DFT results

At the DFT-PBEsol level, trigonal MgZnSe2 in P3m1, no. 156 shows a calculated smallest direct gap of 1.571 eV.

At the HSE06@PBE level, a (11-20)-oriented surface of hexagonal Li3As in P6/mmm, no. 191 (9.0 Å thick) shows a calculated smallest direct gap of 1.966 eV.

At the HSE06@PBE level, a thin (0001)-oriented layer of Si3N4 (~7 Å thick) shows a calculated smallest direct gap of 3.323 eV.

According to HSE06@PBE, a (0001)-oriented surface of ilmenite-type MgGeO3 (9.3 Å thick) has a calculated smallest direct gap of 5.399 eV. Experiment gives bulk MgGeO3 (Pbca) an optical gap of 5.68 eV (polycrystal, 295 K, diffuse reflectance).

According to DFT-HSE06, a (1 0 0)-oriented surface of tetragonal BiCuSeO in P4/nmm, no. 129 (3.9 Å thick) has a calculated smallest direct gap of 1.341 eV.

At the HSE06@PBE level, In3GaSe3S in Pm shows a calculated smallest direct gap of 1.208 eV.

At the PBEsol+D3(BJ) level, a sheet of BiSbSeTe2 in P21/m (3 layers) shows a calculated smallest direct gap of 0.457 eV.

At the DFT (LDA) level, a (0 1 0)-oriented surface of orthorhombic Cd2HgSTe2 in Imm2, no. 44 (6.7 Å thick) shows a calculated smallest direct gap of 0.750 eV.

At the HSE06@PBE level, a (11-20)-oriented surface of trigonal LiBSe2 in P3m1, no. 156 (8.8 Å thick) shows a calculated smallest direct gap of 2.199 eV.

At the DFT-HSE06 level, a (1 0 0)-oriented surface of orthorhombic Mg2SnO4 in Pbam, no. 55 (13.0 Å thick) shows a calculated smallest direct gap of 3.310 eV.

According to HSE06@PBE, a 2D sheet of rhombohedral WSSe in R3m, no. 160 (3L) has a calculated smallest direct gap of 1.226 eV. When WSSe (alloy, P63/mmc) is measured, the optical gap is 1.77 eV (1 layer, micro-photoluminescence peak).

At the HSEsol level, the (100) surface of GeSi5 in Imm2 (3.9 Å film, hydrogen-capped) shows a calculated smallest direct gap of 2.842 eV.

According to DFT-PBEsol, a (1 1 0)-oriented surface of roquesite (CuInS2) (7.8 Å thick) has a calculated smallest direct gap of 0.741 eV. In the lab, bulk CuInS2 (chalcopyrite, I-42d) shows a band gap of 1.55 eV (single crystal, optical absorption).

At the DFT-HSE06 level, a (1 1 0)-oriented surface of cubic RbNaTiF6 in F-43m, no. 216 (9.0 Å thick) shows a calculated smallest direct gap of 6.328 eV.

According to PBE0@PBE, a (1 0 0)-oriented surface of orthorhombic CdZnTe2 in Pmn2_1, no. 31 (4.5 Å thick) has a calculated smallest direct gap of 3.873 eV.

At the HSE06@PBE level, the (110) surface of zinc-blende BP in F-43m (11.3 Å film) shows a calculated smallest direct gap of 2.000 eV. As measured, BP (F-43m) has a smallest direct gap of 4.25 eV (film, photo- and electroreflectance).